Computed values

| crystal | space group | system | method | result | measured |
|---|---|---|---|---|---|
| InGaSSe | Cm | Sb substituting for S, 1 in 9 | PBE+D3(BJ) | unit cell dimension a 11.08 angstrom; length of lattice vector b 3.916 angstrom; lattice parameter c 4.598 angstrom; ⟨d⟩ from the doped site to its 3 NNs 2.812 angstrom; volumetric strain based on volume per atom 1.378 % | - |
| A15 Mo3Si | No. 223 | arsenic at the silicon position (As_Si), 1 in 8 | GGA-PBE | unit cell dimension a 4.915 angstrom; ⟨d⟩ from the doped site to its 12 NNs 2.767 angstrom; volumetric strain based on volume per atom 0.400 % | - |
| YBiAl2O6 | No. 155 | titanium at the yttrium position (Ti_Y), 1 in 4 | GGA-PBE | unit cell dimension a 5.341 angstrom; lattice parameter c 12.96 angstrom; ⟨d⟩ from the doped site to its 3 NNs 2.046 angstrom; volumetric strain based on volume per atom -0.578 % | - |
| MgZn3O4 | P-43m | - | GGA-PBE | unit cell dimension a 4.620 angstrom | - |
| HfZrSi2O8 | No. 119 | germanium at the silicon position (Ge_Si) (site 2 of 2), 1 in 6 | GGA-PBEsol | unit cell dimension a 6.625 angstrom; lattice parameter c 6.035 angstrom; volumetric strain based on volume per atom 1.344 % | - |
| ζ′-Au5Sn | - | indium at the tin position (In_Sn), 1 in 4 | r²SCAN | unit cell dimension a 5.089 angstrom; lattice parameter c 14.73 angstrom; ⟨d⟩ from the doped site to its 12 NNs 2.952 angstrom; volumetric strain based on volume per atom -0.316 % | - |
| NbVW2 | P2/m | Re substituting for W (next to 4 V and 4 W), 12.5% Re | GGA-PBE | unit cell dimension a 5.236 angstrom; length of lattice vector b 4.474 angstrom; lattice parameter c 5.484 angstrom; ⟨d⟩ from the doped site to its 8 NNs 2.733 angstrom; volumetric strain based on volume per atom -0.575 % | - |
| Al5PAs2Sb2 | No. 1 | sulfur at the arsenic position (S_As) (site 1 of 2), 1 in 6 | GGA-PBE | unit cell dimension a 4.165 angstrom; length of lattice vector b 5.848 angstrom; lattice parameter c 10.95 angstrom; ⟨d⟩ from the doped site to its 4 NNs 2.501 angstrom; volumetric strain based on volume per atom -0.862 % | - |
| SnGeSi2O8 | No. 65 | bismuth at the germanium position (Bi_Ge), 1 in 4 | GGA-PBEsol | unit cell dimension a 6.222 angstrom; length of lattice vector b 6.378 angstrom; lattice parameter c 5.827 angstrom; ⟨d⟩ from the doped site to its 6 NNs 2.141 angstrom; volumetric strain based on volume per atom 3.813 % | - |
| In2Si2O7 | No. 12 | - | GGA-PBEsol | unit cell dimension a 6.624 angstrom; length of lattice vector b 8.632 angstrom; lattice parameter c 4.723 angstrom; density ρ 5.015 g/cm3; ⟨d_NN⟩ 1.721 angstrom; β (conventional cell) 102.7 deg | a = 6.626, b = 8.604, c = 4.707 Å (single crystal, 300 K, single-crystal X-ray diffraction, on the paper's own axes), density 5112 kg/m³ |
| LuRu3B2 | No. 191 | - | GGA-PBEsol | unit cell dimension a 5.417 angstrom; lattice parameter c 2.993 angstrom; density ρ 10.91 g/cm3; ⟨d_NN⟩ 2.302 angstrom; mean Ru–neighbor distance (4 nearest neighbors) 2.164 angstrom | a = 5.439, c = 3.016 Å (diffraction) |
| TiSiO4 | No. 5 | - | GGA-PBE | unit cell dimension a 9.229 angstrom; length of lattice vector b 5.288 angstrom; lattice parameter c 9.289 angstrom; density ρ 2.051 g/cm3; ⟨d_NN⟩ 1.705 angstrom; β (conventional cell) 90.94 deg | - |
| InAl5N6 | No. 146 | - | r²SCAN | unit cell dimension a 5.503 angstrom; lattice parameter c 15.31 angstrom | - |
| Ni3In | Pm-3m | - | GGA-PBE | unit cell dimension a 3.745 angstrom | a = 3.75 Å (powder) |
| Cu2TlTe2 | No. 139 | silver at the copper position (Ag_Cu), 1 in 10 | r²SCAN | unit cell dimension a 4.040 angstrom; lattice parameter c 15.54 angstrom; ⟨d⟩ from the doped site to its 8 NNs 2.831 angstrom; volumetric strain based on volume per atom 1.544 % | - |
| ZnO | No. 216 | chlorine at the oxygen position (Cl_O), 25% Cl | GGA-PBEsol | unit cell dimension a 4.823 angstrom; ⟨d⟩ from the doped site to its 4 NNs 2.463 angstrom; volumetric strain based on volume per atom 18.98 % | - |